DFT results

ordered LiTa₀.₅Nb₀.₅O₃ [R-3, rhombohedral], -0.8% biaxial strain in the (0001) plane by PBEsol -> atomic volume 10.4 Å^3/atom
ordered Hf₀.₂₅Zr₀.₂₅Ti₀.₅N [C2/m, monoclinic] by r²SCAN -> atomic volume 10.7 Å^3/atom
cubic PbCsBr₃ [Pm-3m, cubic] by PBEsol -> atomic volume 40.4 Å^3/atom; vs experiment: volume 40.45 Å³/atom (diffraction)
ordered Sn₀.₅Si₀.₅O₂ [P2, monoclinic] by rigid-ion Morse (force field) -> atomic volume 16.0 Å^3/atom
Nb₅ZrN₆ [R32, rhombohedral], at 1.5 GPa by r²SCAN -> atomic volume 11.0 Å^3/atom
CdZnTe2 [P-4m2], -0.8% uniaxial strain along [001] by PBEsol+D3(BJ) -> atomic volume 29.7 Å^3/atom
MnCsI₃ [P6₃/mmc, hexagonal], -1.2% biaxial strain in the (0001) plane by PBE -> atomic volume 41.4 Å^3/atom; vs experiment: unstrained MnCsI3 (P63/mmc): volume 40.42 Å³/atom (diffraction)
TlCs₄F₅ [C2/m, monoclinic] by SevenNet-l3i5 (machine-learned potential) -> atomic volume 27.5 Å^3/atom